With HSE06, we obtain for chalcopyrite-type zinc tin antimonide a calculated least direct gap of 0.58 eV. Experimentally, it has a band gap of 0.4 eV (chalcopyrite, 298 K).
Calculations on Sc2WO6 [P321, trigonal] with HSE06 yield a calculated least direct gap of 4.75 eV, a density of 5.85 g/cm³ and an energy above competing phases of 16 meV/atom.
Calculations on half-Heusler ScPtSb with HSE06 yield a calculated least direct gap of 1.30 eV.
With HSE06, we obtain for Li3Zr3TiNi4In3Pb [R3m] a calculated least direct gap of 0.67 eV, a density of 7.75 g/cm³ and an energy above competing phases of 42 meV/atom.
Calculations on NaBiSe2 [I41/amd, tetragonal] with HSE06 yield a calculated least direct gap of 1.05 eV.
With r2SCAN, we obtain for Hf2ON2 [P1] a calculated least direct gap of 2.52 eV.
With HSE06, we obtain for Ba2SiO3(TeO3) [P212121, orthorhombic] a calculated least direct gap of 3.91 eV, a calculated band gap with spin-orbit coupling of 3.91 eV, a density of 4.96 g/cm³ and an energy above competing phases of 18 meV/atom.
Calculations on Mg3In2GaAs3Se3 [Pmm2, orthorhombic] with HSE06 yield a calculated least direct gap of 1.30 eV and a density of 4.34 g/cm³.
Calculations on InAlS2 [Cc, monoclinic] with r2SCAN+rVV10 yield a calculated least direct gap of 2.00 eV.
Calculations on WMoSe4 [P-6m2, hexagonal] with r2SCAN+rVV10 yield a calculated least direct gap of 1.35 eV. When WMoSe4 (alloy, P63/mmc) is measured, the smallest direct gap is 1.6 eV (80 K, reflectance).
Calculations on RbTeO3 [Fm-3m] with HSE06 yield a calculated least direct gap of 1.98 eV.
With HSE06, we obtain for MgAl2O4 [R-3] a calculated least direct gap of 6.01 eV.
Calculations on CrVO2(OH)2 [P21/c, monoclinic] with HSE06 yield a calculated least direct gap of 2.48 eV.
Calculations on hexagonal cadmium sulfide with HSE06+D3 yield a calculated least direct gap of 2.28 eV, a density of 4.89 g/cm³ and an energy above competing phases of -379 meV/atom. When CdS (P63mc) is measured, the band gap is 2.42 eV (wurtzite, at Γ) and the density is 4.8 g/cm³ (greenockite, specific gravity of mineral).
With HSE06, we obtain for lithium borocarbide (LiBC) [R3m, rhombohedral] a calculated least direct gap of 2.37 eV.
Calculations on Cu9Cd3SnSb3Se12S [R3, rhombohedral] with HSE06 yield a calculated least direct gap of 1.90 eV, a density of 5.78 g/cm³ and an energy above competing phases of 11 meV/atom.